Simulation summary

Mn₇SiO₁₂ [I4₁/acd, #142] / B3LYP / mean atomic volume 10.7 Å³ per atom; vs measured: volume 10.38 Å³/atom (diffraction)
ZrS₃ [P2₁/m, #11] / LDA / mean atomic volume 19.6 Å³ per atom
brannerite-type MgV₂O₆ [C2/m, #12] / r2SCAN / mean atomic volume 11.2 Å³ per atom; vs measured: volume 11.28 Å³/atom (diffraction)
B20 CoSi [P2₁3, #198] / revTPSS / mean atomic volume 10.5 Å³ per atom
A15 Cr₃Ir / B3LYP / mean atomic volume 14.7 Å³ per atom; vs measured: volume 12.71 Å³/atom (diffraction)
CeRhAs [Pnma, #62] / r2SCAN+D3 / mean atomic volume 19.8 Å³ per atom; vs measured: volume 19.92 Å³/atom (diffraction)
Sr2CdGe2OS6 [P-421m] / optB86b-vdW / mean atomic volume 23.9 Å³ per atom
HfRh3 [Pm-3m] / PBE0 / mean atomic volume 14.9 Å³ per atom; vs measured: volume 14.96 Å³/atom (diffraction)
Mn₃Al₂Si₃O₁₂ garnet / vdW-DF-cx / mean atomic volume 9.8 Å³ per atom; vs measured: volume 9.83 Å³/atom (293 K, diffraction)
hcp Hf [P63/mmc] / SCAN / mean atomic volume 21.5 Å³ per atom; vs measured: volume 22.38 Å³/atom (diffraction)
LiMgPO4 [Pnma] / PBEsol / mean atomic volume 10.0 Å³ per atom; vs measured: volume 10.05 Å³/atom (diffraction)
cryolite-type K₃YF₆ [P2₁/c, #14] / PBE0 / mean atomic volume 19.0 Å³ per atom
kotoite-type Ni₃(BO₃)₂ / r2SCAN / mean atomic volume 9.0 Å³ per atom; vs measured: volume 9.07 Å³/atom (diffraction)
InI [Cmcm, #63] / HSE06+D3 / mean atomic volume 34.5 Å³ per atom; vs measured: volume 37.35 Å³/atom (diffraction)
Mg₂Si [Fm3̄m, #225] / r2SCAN-L / mean atomic volume 20.7 Å³ per atom; vs measured: volume 21.22 Å³/atom (diffraction)
Pb₄Ga₄GeS₁₂ [P4̄2₁c, #114] / vdW-DF2 / mean atomic volume 26.6 Å³ per atom; vs measured: volume 23.43 Å³/atom (293 K, diffraction)